Calculated properties

When Zn3SSe2 [I-4m2] (-2% uniaxial strain along [001]) is calculated with DFT (PBEsol), the cell parameter a is 3.952 angstrom, the cell length c is 16.29 angstrom, the density ρ is 5.041 g/cm3, the average distance from each atom to its closest neighbor is 2.384 angstrom, the min. S–1NN distance is 2.343 angstrom and the longest center-to-vertex distance in the S coordination polyhedron is 2.343 angstrom. We ran r2SCAN+D3(BJ) on HfSn3S8 [C2/m] (+0.5% (100) biaxial strain) and found that its cell parameter a is 13.39 angstrom, its lattice parameter b is 3.663 angstrom, its cell length c is 12.75 angstrom, its density ρ is 4.748 g/cm3, its average distance from each atom to its closest neighbor is 2.559 angstrom and its min. S–1NN distance is 2.545 angstrom. Experiment gives MgZnO2 (alloy, P63mc) a band gap of 4.5 eV (film). We ran HSE06@PBE on MgZnO2 [I-42d] (+1% biaxial strain in the (100) plane, other dimensions held) and found that its calculated lowest direct bandgap is 3.717 eV. We ran HSE06+D3(BJ) on In2AlPAs2 [I-4m2] (on the lattice of In2GaPAs2) and found that its calculated lowest direct bandgap is 1.197 eV. We ran PET-OMat-S (machine-learned potential) on Bi2RuFeO6 [R3] and found that its lowest zone-center optical phonon frequency (negative if imaginary) is 84.43 cm-1. We ran rigid-ion Morse (force field) on BaSrZr2O6 [Amm2] (-0.5% uniaxial strain along [001]) (remark: doubtful) and found that its atomic volume is 14.5 Å3/atom. We ran r2SCAN+rVV10 on δ2-molybdenum mononitride and found that its D(E) averaged from about 0.2 eV below to about 0.2 eV above EF is 0.803 states/eV per atom and its average Fermi velocity is 3.642 10⁵ m/s. We ran DFT (PBEsol) on TiSi2O6 [C2] (remark: doubtful) and found that its me* is 5.67 m_0. When Hg3SeTe2 [I-4m2] is calculated with MACE-MPA-0 (machine-learned potential), the bulk elastic modulus is 37 GPa. When aluminum niobate [P-4m2] (at 10 gigapascals) is calculated with DFT (PBE), the atomic volume is 9.6 Å3/atom. We ran Stillinger-Weber (force field) on Cd3Zn5S8 [P3m1] and found that its lowest zone-center optical phonon frequency (negative if imaginary) is 31.78 cm-1. When Ba2SrTi3O9 [Cmm2] (-3.6% biaxial (010) strain at constant perpendicular cell length) is calculated with DFT (PBEsol) (remark: doubtful), the strain energy Es is 41.23 meV per atom. We ran DFT (LDA) on ordered Sn0.0625Ge0.3125Si0.625 [P1] and found that its calculated bandgap energy is 0.37 eV. When Ga2BAs3 [P3m1] is calculated with DFT (PBE), the calculated bandgap energy is 0.16 eV. In the lab, unstrained BaO (phase not stated) shows an electron mass of 0.59 m_e (600 K, Hall mobility). When barium oxide [P4/nmm] (using the PbO cell parameters) is calculated with rev-vdW-DF2, the me* is 0.42 m_0. We ran revPBE on Au3PdSn4 [P-3m1] and found that its lowest zone-center optical phonon frequency (negative if imaginary) is 37.03 cm-1. When KLaHf2O6 [Fm-3m] (at 9 gigapascals) is calculated with r2SCAN+D3(BJ), the calculated lowest direct bandgap is 3.472 eV. We ran hybrid DFT (HSE06) on Hf3SnO8 [P-43m] and found that its calculated bandgap energy is 5.46 eV. When ScBiFe2O6 [R3] is calculated with DFT (PBEsol) (remark: doubtful), the me* is 4.24 m_0. When GePb2C2 [R3m] is calculated with rVV10, the atomic volume is 22.5 Å3/atom. We ran DFT (PBE) on Cd4SeTe3 [P3m1] (+2% biaxial strain in the (0001) plane, other dimensions held) and found that its lowest zone-center optical phonon frequency (negative if imaginary) is 23.31 cm-1. As measured, Ga2O3 (monoclinic, C2/m) has a formation enthalpy of -1089.1 kJ/mol (298 K). We ran DFT (PBEsol) on CaIrO3-type gallium oxide and found that its E_form is -1.71 eV/atom. When FePdB2 [Amm2] (using the FeNiB2 cell parameters) is calculated with DFT (PBE), the average distance from each atom to its closest neighbor is 1.927 angstrom and the mean distance between the palladium site and the 7 closest atoms is 2.170 angstrom. When TaOS [Pmn21] (on the lattice of TaOSe) is calculated with DFT (PBEsol), the average distance from each atom to its closest neighbor is 2.099 angstrom and the mean distance between the sulfur site and the 3 closest atoms is 2.502 angstrom. As measured, Bi2Se3 (R-3m) at ambient pressure has a highest zone-centre phonon of 173 cm⁻¹ (Raman). When rhombohedral bismuth selenide (at 3 gigapascals) is calculated with PBE+D3 (remark: without LO-TO splitting), the highest optical phonon frequency at Γ is 190 cm-1. Experiment gives MnPtGa (P63/mmc) a volume of 15.08 Å³/atom (diffraction). We ran DFT (PBE) on MnPtGa [F-43m] (remark: not the ground state) and found that its atomic volume is 18.1 Å3/atom. We ran PBE+U on Na2V2B2O7 [P-31c] and found that its E_form is -2.49 eV/atom. We ran DFT (PBE) on La3Ti2N3O4 [I-4m2] (-1.5% (001) biaxial strain) and found that its atomic volume is 13.4 Å3/atom. Experimentally, unstrained TiO2 (anatase, I41/amd) has a smallest direct gap of 3.98 eV (experiment quoted from earlier work). We ran RPBE on anatase (titanium dioxide) (-2% (110) biaxial strain) and found that its calculated lowest direct bandgap is 2.303 eV. We ran rSCAN on BaSr2Ti2SnO9 [P3m1] (+1% (11-20) biaxial strain) and found that its harmonic average of the effective mass of holes over crystal directions is 1.238 m_0. When La5LuO9 [P3m1] is calculated with DFT (PBE), the calculated lowest direct bandgap is 3.846 eV. We ran DFT (PBEsol) on Co3NiSi8 [Pm-3m] and found that its D(E) averaged from about 0.4 eV below to about 0.4 eV above EF is 0.293 states/eV per atom.